First-principles data

We ran PET-MAD-S 1.6 (machine-learned potential) on Y3GaO6 [Cmc21] (-1% biaxial strain in the (001) plane) and found that its volume is 13.1 Å³ per atom.
We ran r2SCAN+D3(BJ) on YAlCl6 [C2] (-1% biaxial strain in the (001) plane) and found that its volume is 25.4 Å³ per atom.
We ran r2SCAN on RhSn2 [I4/mcm] (+2% biaxial strain in the (001) plane) and found that its volume is 20.3 Å³ per atom. In experiments on unstrained RhSn2 (I4/mcm), the volume is 19.37 Å³/atom (diffraction).
When NbO2 [C2/m] is calculated with LDA, the volume is 13.1 Å³ per atom. Experiment gives NbO2 (I41/a) a volume of 11.72 Å³/atom (diffraction).